{"formula": "Pb4Sn4C5Ge3", "sg": "P3m1, No. 156", "xc": "vdW-DF-C09", "density of states within about 0.4 eV of the Fermi level [states/eV per atom]": 0.299}
{"formula": "Ge2VSbS5", "sg": "P3m1, No. 156", "xc": "LDA", "largest spin moment on one atom [μB]": 2.232}
{"formula": "Li-Pt-Pd-Zn compound Li2PtPdZn4", "sg": "R-3m, No. 166", "xc": "PBE", "remark": "doubtful: it includes the strain energy of another functional's geometry", "energy of formation [eV per atom]": -0.46}
{"formula": "Mo3ReS8", "sg": "Pmm2", "case": "-3% uniaxial strain along [100]", "xc": "GFN1-xTB (tight binding)", "remark": "doubtful: it relaxed to a cell whose proportions differ from the given one's by over 8%", "volume [Å³ per atom]": 17.5}
{"formula": "ZnHg2S2Se", "sg": "P3m1, No. 156", "case": "-3% uniaxial deformation along [1-100], cell otherwise fixed", "xc": "PBE", "remark": "without LO-TO splitting", "top optical phonon [cm⁻¹]": 283}
{"formula": "GeSi3O8", "sg": "C2/m", "case": "at 2 GPa", "xc": "PBE+D3(BJ)", "mean electron mass [electron masses]": 0.45}
{"formula": "MnS (manganese sulfide)", "sg": "Cmc2_1, No. 36", "case": "uniaxially strained by -1.5% along [100]", "xc": "PBE", "calculated band gap [eV]": 1.40}
{"formula": "WSe2", "case": "sheet", "xc": "PBEsol", "electron affinity [eV]": 3.47}
{"formula": "Ni-Pd compound NiPd", "sg": "R-3m, No. 166", "xc": "PBE", "net moment [μB per atom]": 0.53}
{"formula": "hexagonal MoP", "case": "-0.8% (0001) biaxial strain", "xc": "PBE", "lattice constant a [Å]": 3.215, "lattice constant c [Å]": 3.211, "density [g/cm³]": 7.332, "mean distance to the nearest neighbour [Å]": 2.454, "shortest distance from P to its first shell of neighbours [Å]": 2.454, "longest distance from P to its first shell of neighbours [Å]": 2.454, "experiment": "unstrained MoP (hP2, P-6m2): a = 3.23 Å; unstrained MoP (hexagonal, P-6m2): density = 7.34 g/cm³ (298 K)"}
{"formula": "PtCo2NiSi4", "sg": "Pm", "xc": "LDA", "density of states within about 0.2 eV of the Fermi level [states/eV per atom]": 0.291}
{"formula": "In2PAs", "sg": "Pmn2_1, No. 31", "xc": "r²SCAN", "volume [Å³ per atom]": 27.1}
{"formula": "La2TiO5 (lanthanum titanium oxide)", "sg": "Pnma, No. 62", "case": "uniaxially strained by +2.4% along [100]", "xc": "r²SCAN", "lattice constant a [Å]": 11.29, "lattice constant b [Å]": 3.909, "lattice constant c [Å]": 11.30, "density [g/cm³]": 5.400, "mean distance to the nearest neighbour [Å]": 2.076, "shortest distance from Ti to its first shell of neighbours [Å]": 1.795, "experiment": "La2TiO5 (Pnma): a = 10.97, b = 3.93, c = 11.37 Å (diffraction, on the paper's own axes); unstrained La2TiO5 (Pnma): density = 5500 kg/m³, or 5.5 g/cm³"}
{"formula": "Mn-Ni compound Mn2Ni", "sg": "P4/nmm, No. 129", "xc": "MACE-MPA-0 (machine-learned potential)", "shear modulus (Hill average) [GPa]": 68.50, "Young's modulus (Hill average) [GPa]": 176.8, "Poisson's ratio (Hill average)": 0.291, "longitudinal speed of sound in a polycrystal [km/s]": 5.312, "transverse speed of sound in a polycrystal [km/s]": 2.886, "elastic Debye temperature [K]": 426.6}
{"formula": "NiCo3Si8 (nickel cobalt silicide)", "sg": "Cmmm, No. 65", "xc": "r²SCAN", "calculated band gap [eV]": 0.00}
{"formula": "Li-Zn-Sn compound LiZnSn2", "sg": "P-3m1, No. 164", "xc": "LAK", "calculated band gap [eV]": 0.00}
{"formula": "zinc-blende BP", "xc": "r²SCAN+D3(BJ)", "volume [Å³ per atom]": 11.5, "experiment": "volume = 11.68 Å³/atom (diffraction)"}
{"formula": "PbGeSi2O8", "sg": "C2, No. 5", "xc": "SevenNet-0 (machine-learned potential)", "energy of formation [eV per atom]": -1.95}
{"formula": "SnWO5 (tin tungsten oxide)", "sg": "Cc, No. 9", "case": "pressurized to 4 GPa", "xc": "r²SCAN", "volume [Å³ per atom]": 11.7}
{"formula": "lithium niobite (NbLiO2)", "case": "+0.5% (11-20) biaxial strain", "xc": "HSE06@PBE", "calculated smallest direct gap [eV]": 2.369}
{"formula": "TiPtSi", "sg": "F-43m", "case": "+1% uniaxial strain along [001], other dimensions held", "xc": "PBE", "mean distance to the nearest neighbour [Å]": 2.562, "shortest distance from Pt to its first shell of neighbours [Å]": 2.562, "longest distance from Pt to its first shell of neighbours [Å]": 2.562}
{"formula": "Tl2ClI", "sg": "Amm2", "xc": "rev-vdW-DF2", "volume [Å³ per atom]": 35.5}
{"formula": "Ga3PSb2", "sg": "I4/mmm, No. 139", "xc": "r²SCAN+rVV10", "density of states within about 0.2 eV of the Fermi level [states/eV per atom]": 0.450}
{"formula": "alpha-cristobalite SiO2", "sg": "P41212", "xc": "PET-OMat-S (machine-learned potential)", "volume [Å³ per atom]": 15.3, "experiment": "volume = 14.27 Å³/atom (diffraction)"}
{"formula": "AlIn7P2As6", "sg": "Pm, No. 6", "case": "pressurized to 4 GPa", "xc": "PBE", "calculated smallest direct gap [eV]": 0.235}
{"formula": "GaSe (gallium selenide)", "case": "two-dimensional (2D) nanosheet", "xc": "PBEsol", "lattice constant a [Å]": 3.741, "mean distance to the nearest neighbour [Å]": 2.445, "height between the outermost atoms [Å]": 4.783}
{"formula": "Tl2Au2SnS4 (thallium gold tin sulfide)", "sg": "Ibam, No. 72", "xc": "MACE-MPA-0 (machine-learned potential)", "remark": "without LO-TO splitting", "top optical phonon [cm⁻¹]": 320}
{"formula": "CdZn3S4 (cadmium zinc sulfide)", "sg": "P3m1, No. 156", "xc": "PBE", "density [g/cm³]": 4.206, "mean distance to the nearest neighbour [Å]": 2.378, "lattice constant a [Å]": 3.920, "lattice constant c [Å]": 12.96, "mean distance from the S site to its 4 nearest neighbours [Å]": 2.413}
{"formula": "V2Hf2GeSi", "sg": "P4mm, No. 99", "xc": "PBE", "lattice constant a [Å]": 3.681, "lattice constant c [Å]": 7.225, "density [g/cm³]": 9.489, "mean distance to the nearest neighbour [Å]": 2.615}
{"formula": "MgZnW2O6 (magnesium zinc tungsten oxide)", "sg": "R3, No. 146", "xc": "HSE06", "calculated band gap [eV]": 0.00}
{"formula": "SnSi4Ge5", "sg": "I-4m2, No. 119", "xc": "GFN1-xTB (tight binding)", "volume [Å³ per atom]": 24.0}
{"formula": "TaW", "sg": "Cmme", "case": "+0.5% biaxial strain in the (100) plane", "xc": "r²SCAN", "longest distance from Ta to its first shell of neighbours [Å]": 3.331, "strain normal to the (100) plane [%]": -0.505}